Computed values

Compound  Space group  Case  experiment  Functional  Remark  Result
CrRu2In  R-3m  -  -  HSE06  not the ground state  magnetization M 0.1 μB/atom
Ga5InNPSb4  Pmm2, #25  -  -  HSE06  -  enthalpy of formation -0.2 eV atom⁻¹
CuCaSrBa2  P4/mmm, #123  -  -  vdW-DF-cx  -  density of states within about 0.2 eV of the Fermi energy 0.777 states/eV per atom
Y2CaO4  Fd-3m, #227  -  -  OFR2  -  average volume per atom 16 Å³ per atom
tin disulfide (SnS2)  P42/nmc, #137  -  -  rev-vdW-DF2  -  average volume per atom 26 Å³ per atom
ordered Cd0.25Zn0.75Se0.75Te0.25  P3m1, #156  -  -  PBEsol  -  θD from elastic constants 228.7 K
paramelaconite (Cu4O3)  -  -  ordered moment 0.46 μB (for Cu, on Cu²⁺, the only magnetic site, by neutron diffraction, on a natural single crystal)  PBEsol  -  density of states within about 0.4 eV of the Fermi energy 0.444 states/eV per atom; spin polarisation near the Fermi level 3.57 %; maximum local spin moment 0.260 μ_B
CZTS (Cu2ZnSnS4)  I-4, #82  ε = -4.5% along [001], all other strain components zero  -  vdW-DF-cx  -  calculated VBM–CBM gap 0.3 eV
Ga2S5  C2/m, #12  -  -  SevenNet-0+D3(BJ) (machine-learned potential)  -  average volume per atom 21 Å³ per atom
Ti6O  P-31m, #162  biaxial ε∥ = -2%, (11-20) plane  -  HSE06  -  density of states within about 0.2 eV of the Fermi energy 0.446 states/eV per atom; ΔE vs. the undeformed cell 11.40 meV per atom; average in-plane stress (σxx + σyy)/2 (tensile > 0) -6.170 GPa
zirconium diselenide (ZrSe2)  R-3m, #166  biaxial ε∥ = +0.75%, (0001) plane  -  LDA  -  ΔE vs. the undeformed cell 1.032 meV per atom; average in-plane stress (σxx + σyy)/2 (tensile > 0) 0.936 GPa
GaTi2Sb3  P-4m2, #115  -  -  SCAN  doubtful: it includes the strain energy of another functional's geometry  enthalpy of formation -0.4 eV atom⁻¹
RbCsTe  P4/nmm  -  -  evGW0@r2SCAN  -  calculated direct band gap 3.274 eV
InKF2Cl2  P4/mmm, #123  -  -  HSE06  -  calculated direct band gap 5.056 eV; median optical transition energy E_med 11.84 eV
ZnAl5  P-6m2, #187  -  -  mBEEF  -  average volume per atom 16 Å³ per atom
RuWNbC3  Cm, #8  -  -  r2SCAN+SOC  -  average volume per atom 11 Å³ per atom